{"formula": "Cu3SbSe4", "sg": "I-42m, no. 121", "case": "+2% isotropic strain within the (001) plane", "expt.": "unstrained Cu3SbSe4 (I-42m): volume = 22.59 Å³/atom (diffraction)", "xc": "PBEsol", "atomic volume [A^3/atom]": 22}
{"formula": "Ni2InSb", "sg": "P2_1, no. 4", "case": "12 GPa", "xc": "MACE-MPA-0 (machine-learned potential)", "atomic volume [A^3/atom]": 15}
{"formula": "alpha-tantalum hemicarbide", "case": "-1.5% isotropic strain within the (0001) plane", "expt.": "unstrained Ta2C (P-3m1): volume = 13.77 Å³/atom (293 K, diffraction)", "xc": "PET-MAD-S 1.6 (machine-learned potential)", "atomic volume [A^3/atom]": 14}
{"formula": "SrBaRhO4", "sg": "I4mm", "case": "-1.2% biaxial strain in the (001) plane", "xc": "PBEsol", "atomic volume [A^3/atom]": 14}